First-principles data

According to r2SCAN+rVV10, Tl3TaS4 (space group I-43m, #217) has a volume of 28 Å³ per atom. Experiment gives it a volume of 28.20 Å³/atom (diffraction).

At the r2SCAN level, Pd3In7 (space group Im-3m) shows a density of 8.69 g/cm³, an energy above competing phases of -24 meV/atom, a cohesive energy of 3.37 eV/atom and a states at Fermi level of 0.17 per eV per atom.